DFT results

GdPd2Si2 in I4/mmm, -4.5% uniaxial strain along [001] by LDA (VWN) → total magnetic moment per atom 1.41 Bohr magnetons per atom
La6SbBi5 in C2/m, [100] axis strained uniaxially by +0.75% by DFT-r2SCAN → V/N 36.7 Å³/atom
MgCu4Sn-type MgLaNi4, under biaxial strain of +3% in the (001) plane, other dimensions fixed by DFT-PBEsol → calculated energy band gap 0.00 eV; vs measured: unstrained MgLaNi4 (F-43m): band gap 0 eV (a metal, no gap)
Cr4Ge2CN in P-3m1, spins ferromagnetic by DFT-PBEsol → electronic density of states near the Fermi level (within about 0.4 eV) 0.964 states/eV per atom, electron spin polarization in an energy window around EF 2.40 %, largest local magnetic moment (spin contribution) 0.328 Bohr magnetons
WN in I41md by DFT-r2SCAN → V/N 10.2 Å³/atom; vs measured: WN (P-6m2): volume 10.23 Å³/atom (diffraction)
Ga2B4As3Sb3 in P3m1 by DFT-PBEsol (remark: without LO-TO splitting) → top zone-centre optical mode 650 cm-1
MgPd5Hg2 in I4/mmm by GAM (remark: doubtful: it relaxed to a cell whose proportions differ from the given one's by over 8%) → formation enthalpy -0.27 eV per atom
Rb2Ag2ZrSe4 in C222 by LAK → median optical transition energy 5.571 eV
Hg3S2Se in P63mc, +1% isotropic strain within the (0001) plane by DFT (LDA) → strain energy per atom 1.296 meV atom⁻¹, average in-plane stress (σxx + σyy)/2 (tensile > 0) 0.816 GPa
Ba3Mg2Cu2Sb4 in P-3m1 by DFT-r2SCAN → bulk modulus 44 GPa
Sn4GeTe5 in I4, +2% isotropic strain within the (001) plane by DFT-PBEsol (remark: doubtful: the gap is so narrow that the bands may be inverted) → electron band mass 0.13 mₑ
Mg3Au4Ga in P4/mmm by DFT-r2SCAN → electronic density of states near the Fermi level (within about 0.2 eV) 0.268 states/eV per atom
Ca2HfBiO6 in C2/m by SevenNet-0 (machine-learned potential) → formation enthalpy -2.59 eV per atom
CaIrGa6 in P4/mmm by DFT-HSE06 → calculated energy band gap 0.00 eV
SnSi3O6 in R3, R3-type order, 54% pairs of dissimilar atoms by vdW-DF-cx → calculated energy band gap 1.06 eV
SnSi5CGe5 in P3m1 by DFT-r2SCAN → a 3.862 Å, lattice parameter c 19.09 Å, calculated density 4.272 g/cc, mean NN distance 2.302 Å
MgSc2SiSe6 in R-3 by DSH → calculated energy band gap 1.40 eV
ScAg2O4 in I41/a, +1% isotropic strain within the (001) plane by DFT-r2SCAN → strain energy per atom 1.725 meV atom⁻¹, average in-plane stress (σxx + σyy)/2 (tensile > 0) 2.667 GPa
Ba3SnO5 in P-43m by MACE-MPA-0 (machine-learned potential) (remark: doubtful: the cell is unstable against strain in DFT) → Hill-averaged shear modulus GH 2.69 GPa, polycrystalline Young's modulus (Hill) 7.95 GPa, stiffness matrix element C11 80.79 GPa, stiffness matrix element C12 57.87 GPa, stiffness matrix element C44 0.35 GPa, VRH Poisson's ratio 0.480
CsBr in Pm-3m, using the TlBr cell parameters by DFT-HSE06 → calculated smallest direct gap 5.735 eV, mh* (harmonic average over directions) 0.828 mₑ; vs measured: unstrained CsBr (CsCl type, Pm-3m): band gap 7.3 eV (mostly low-temperature values)
NiSe2 in Pa-3 by PBEsol+DMFT → max. long-lived d moment (PM state) 0.225 Bohr magnetons, largest instantaneous d-electron local moment 1.080 Bohr magnetons, m*/m_band 1.426
Pb2Bi2S7 in Imma by DFT-HSE06 (remark: doubtful) → electronic density of states near the Fermi level (within about 0.4 eV) 0.194 states/eV per atom
Rb2PbS2 in Ibam by DFT-PBEsol → electron band mass 1.12 mₑ
CuCo in Pmma by PBEsol+DMFT → max. long-lived d moment (PM state) 1.016 Bohr magnetons, largest instantaneous d-electron local moment 1.642 Bohr magnetons, m*/m_band 2.797